MnTe6O13 (R-3): calculated and measured properties

### Volume
| source | value | notes |
|---|---|---|
| expt. | 14.57 Å³/atom | 298 K, diffraction |
| r2SCAN+U | 14.81 Å³/atom | calculated |